DFT results

We ran HSE06 on lithium gallium oxide (I4₁/amd, #141) and found that its theoretical least direct gap is 5.69 eV and its theoretical band gap with spin-orbit coupling is 5.37 eV. Experiment gives LiGaO2 (Pna21) a band gap of 5.6 eV (powder, optical band gap) and a band gap of 5.2 eV.